Simulation summary

Formula  Symmetry  Case  Theory  Cell volume per atom [A^3/atom]  measured
WRu  No. 123  -  PET-MAD-S 1.6 (machine-learned potential)  14.8  -
Nb$_{4}$C$_{3}$Si MAX phase  -  -  DFT (PBEsol)  12.3  -
rock-salt aluminum nitride  -  -  DFT (PBE)  8.5  AlN (P63mc): volume = 10.43 Å³/atom (diffraction)
LaPd2Ge2  I4/mmm  at 6 GPa  r2SCAN meta-GGA  18.6  -